Calculated properties

Crystal & Symmetry & Case & experiment & Theory & Remark & Calculated energy band gap [eV] \\
\hline
cubic intermetallic HfSn & P2$_1$3 & - & - & PBEsol & - & 0.00 \\
rhombohedral Mg$_3$YAsP$_2$ & R$\bar{3}$m & - & - & r2SCAN+rVV10 & - & 0.64 \\
Li2CaMgAs2 & F-43m & - & - & HSE06 & - & 2.14 \\
Zn2OS & Pna21 & - & ZnO0.5S0.5 (alloy): band gap = 2.6 eV (films by pulsed laser deposition and ALD) & r2SCAN+rVV10 & - & 2.05 \\
orthorhombic strontium manganese oxide Sr$_5$MnO$_6$ & Pca2$_1$ & - & - & HSE06 & - & 3.23 \\
trigonal cobalt germanide Co$_2$Ge$_3$ & P$\bar{3}$m1 & nonmagnetic calculation & - & r2SCAN & - & 0.00 \\
tetragonal RbLuN$_4$O$_{12}$ & P$\bar{4}$2$_1$c & start: r²SCAN & - & GW (G0W0@r2SCAN) & - & 8.38 \\
orthorhombic GaAgSiO$_5$ & Pmma & - & - & r2SCAN & - & 1.88 \\
rhombohedral ordered Sc$_{0.75}$In$_{0.25}$N & R$\bar{3}$m & - & - & r2SCAN & - & 1.04 \\
Sr3Ga4O6S3 & P312 & - & - & r2SCANh & - & 3.71 \\
Sr3Er2Ru12O36 & R-3m & - & - & r2SCAN & 4f levels left out & 0.94 \\
orthorhombic V$_3$SrNSe$_4$ & Pmmn & - & - & HSE06 & - & 0.70 \\
rhombohedral iron tantalum nitride FeTa$_3$N$_6$ & R$\bar{3}$ & - & - & r2SCAN+rVV10 & - & 0.00 \\
orthorhombic ordered GaSb$_{0.5}$As$_{0.5}$ & Pna2$_1$ & - & GaSb0.5As0.5 (alloy, F-43m): band gap = 0.81 eV & HSE06 & - & 1.07 \\
hexagonal strontium bismuth nitride Sr$_3$BiN & P6$_3$/mmc & - & Sr3BiN (Pm-3m): band gap = 0.89 eV (powder, diffuse reflectance) & HSE06 with spin-orbit coupling & - & 0.74 \\
tetragonal lanthanum tin oxide La$_4$Sn$_2$O & I4/mmm & - & - & r2SCAN & - & 0.00 \\
Mo2Sb3P2 & P3m1 & - & - & r2SCAN+rVV10 & - & 0.00 \\
tetragonal titanium gold antimonide Ti$_3$AuSb$_5$ & P4/mbm & - & - & r2SCAN+rVV10 & - & 0.00 \\
tetragonal copper zinc gallium telluride CuZn$_2$GaTe$_4$ & I$\bar{4}$2m & - & - & r2SCAN+rVV10 & - & 1.19 \\
KClO3 & I-42m & - & KClO3 (P21/m): band gap = 8.0 eV (reflection and photoemission yield spectra) & r2SCAN & - & 5.51 \\
monoclinic ordered ThHf$_{0.5}$Zr$_{1.5}$Se$_3$S$_3$ & Pm & - & - & HSE06 & - & 1.02 \\
monoclinic calcium beryllium phosphide CaBe$_5$P$_4$ & P2$_1$/c & - & - & r2SCAN & - & 0.88 \\
orthorhombic lithium beryllium carbide Li$_2$BeC$_3$ & Pmma & - & - & HSE06 & - & 0.00 \\
Pd2HfO6 & P-3m1 & - & - & r2SCAN & - & 1.27 \\
cubic manganese boride Mn$_{23}$B$_6$ & Fm$\bar{3}$m & - & - & r2SCAN & - & 0.00 \\
monoclinic strontium aluminum sulfide Sr$_2$AlS$_3$ & P2$_1$ & - & - & r2SCAN & - & 1.54 \\
BeSnAsP & Cc & - & - & HSE06 & - & 1.39 \\
Cu2Mn3Te4 & I-42m & - & - & r2SCAN+rVV10 & - & 1.17 \\
orthorhombic palladium zinc phosphide PdZnP$_2$ & Pca2$_1$ & - & - & r2SCAN & - & 0.00 \\
hexagonal potassium lead phosphide KPbP & P6$_3$mc & - & - & HSE06 with spin-orbit coupling & - & 0.78 \\
CaCrSb & Pnma & - & - & HSE06 & - & 0.59 \\
hexagonal copper indium telluride CuIn$_3$Te$_5$ & P6$_3$/mmc & - & - & r2SCAN+rVV10 & - & 0.00 \\